* Cd2S3SeZn2 (P3m1): PBE directionally averaged hole effective mass (harmonic mean) 0.297 m_e
* Co3PtSi4 (Amm2), ε_biax = +1.5% in the (010) plane: MACE-MPA-0 (machine-learned potential) volume per atom 12 Å³/atom
* MoP (P-6m2), at 10 gigapascals: PBEsol near-Fermi-level density of states (DOS, window half-width ≈ 0.2 eV) 0.354 states/eV per atom, average electron speed at the Fermi level 6.712 10⁵ m/s
* HfS6Se2Sn3 (Cm): PBEsol crystallographic density Dx 5.150 g/cm3, average nearest-neighbor distance ⟨dNN⟩ 2.570 Å, a-axis length 12.70 Å, b-axis lattice constant 7.481 Å, lattice constant c 7.313 Å, β angle of the conventional unit cell 124.7 °
* Fe3O6Ti (R3), +2% (0001) biaxial strain, out-of-plane dimension fixed: PBE (remark: doubtful) shortest bond length from Fe to its first coordination sphere 1.968 Å
* Ge3Sn3N8 (R-3m), -2% biaxial strain in the (11-20) plane: PBEsol directionally averaged hole effective mass (harmonic mean) 0.683 m_e, energy relative to the unstrained structure 13.77 meV per atom, average in-plane normal stress (+ tensile, − compressive) -9.479 GPa
* In4S2SeTe (P3m1): PBE+D3(BJ) (remark: without LO-TO splitting) top zone-centre optical mode 260 cm^-1
* Au2IO3 (R-3m): PBEsol volume per atom 17 Å³/atom
* NbP2Ta (Imm2), under uniaxial strain of -1% in the [100] direction: MACE-MPA-0 (machine-learned potential) softest optical mode frequency at q = 0 (negative if unstable) 122.9 cm^-1
* AlLa2O6Ru (I4/m): r2SCAN total magnetic moment per atom 0.1 μB/atom
* NaCO2 (P21/c): r2SCAN volume per atom 12 Å³/atom; vs lab value: volume = 11.71 Å³/atom (140 K, diffraction)
* AlO6Y3 (R3), in the In3AlO6 lattice: BLYP calculated minimum direct band gap 5.229 eV
* CdNiO2 (R-3m): CHGNet 0.3.0 (machine-learned potential) single-crystal elastic constant C44 21.39 GPa, isotropic Poisson ratio (VRH) 0.415, polycrystalline longitudinal elastic wave velocity vl 4.461 km/s, transverse wave speed cT in a polycrystalline solid 1.702 km/s, θD from the mean sound velocity 254.8 K
* N2TaV (P-6m2), +2.4% (10-10) biaxial strain, out-of-plane dimension fixed: PBE average in-plane normal stress (+ tensile, − compressive) 17.98 GPa
* AgCuInNi (F-43m): PET-OMat-S (machine-learned potential) volume per atom 15 Å³/atom
* AuBiH4 (Cmmm): PBE+D3(BJ) volume per atom 13 Å³/atom